First-principles data

When AgZnNbO₄ [No. 82] is calculated with CHGNet 0.3.0 (machine-learned potential), the lowest optical phonon at the zone centre (negative if imaginary) is 42.10 cm⁻¹. We ran r²SCAN on GeSi3C3 [R3m] (at 5 GPa) and found that its volume is 12 Å³/atom. We ran LDA on ordered Hg₀.₅Zn₀.₅S₀.₅Se₀.₅ [No. 160] (remark: without LO-TO splitting) and found that its highest zone-center phonon is 280 cm-1. When Sr₃NiN₂O [No. 123] is calculated with HSE06, the theoretical band gap is 2.5 eV. When SnGa4S7 (Pc) is measured, the volume is 22.91 Å³/atom (293 K, diffraction). We ran PBEsol on SnGa4S7 [Pc] and found that its volume is 23 Å³/atom. We ran PBEsol on ordered In₀.₄Al₀.₆P [No. 160] (+1% biaxial strain in the (0001) plane) and found that its lattice constant a is 4.021 Å, its lattice constant c is 48.58 Å, its density is 3.409 g/cm³, its mean distance to the nearest neighbour is 2.414 Å, its shortest distance from P to its first shell of neighbours is 2.355 Å and its longest distance from P to its first shell of neighbours is 2.550 Å. When KAuCdS2 [P2/c] (on the lattice of KAuCdSe2) is calculated with mBEEF, the theoretical band gap is 2.4 eV. We ran GLLB-SC on AuTaBr₆ [No. 148] (remark: doubtful) and found that its hole mass (harmonic mean over directions) is 0.807 m_e. We ran OFR2 on Cu₃AuAg₂Zn₈ [No. 6] (at 2.5 GPa) (remark: doubtful: the cell's symmetry or starting geometry may have kept it from a lower structure) and found that its density of states within about 0.4 eV of the Fermi level is 0.227 states/eV per atom. When TaRu₂RhAl₂ [No. 99] is calculated with r2SCAN+rVV10, the theoretical band gap is 0.0 eV. We ran PBEsol on SrZnSi₂O₆ [No. 148] (on the lattice of SrZnC2O6) and found that its hole mass (harmonic mean over directions) is 1.836 m_e. When Al₂GeS [No. 122] (at 2 GPa) is calculated with HSE06, the theoretical smallest direct gap is 2.129 eV, the hole mass (harmonic mean over directions) is 0.527 m_e and the median energy of the optical transitions is 4.823 eV.